In experiments on unstrained CoPt (P4/mmm), the saturation moment per atom is 1.2 μB (magnetization). r²SCAN gives CoPt (R-3m, no. 166) (on the lattice of RhPt) a magnetic moment of 1.14 μB/atom.

PBEsol gives TiW2Co (Imm2, no. 44) a magnetic moment of 0.29 μB/atom.

AM05 gives CrSn4 (Im-3m, no. 229) (on the lattice of CrAl4) a magnetic moment of 0.31 μB/atom.

r²SCAN predicts that MnAl (Pm-3m, no. 221) (+0.8% biaxial strain in the (110) plane) has a magnetic moment of 1.66 μB/atom.

r2SCAN+SOC gives Mn8CN (Fm-3m, no. 225) a magnetic moment of 2.82 μB/atom.

HSEsol gives EuZn3In (I4mm, no. 107) a magnetic moment of 1.44 μB/atom.

LDA predicts that Mg4Sc4CoNi (Cmmm, no. 65) has a magnetic moment of 0.03 μB/atom.

r²SCAN predicts that PdNi2In (P4/mmm, no. 123) has a magnetic moment of 0.21 μB/atom.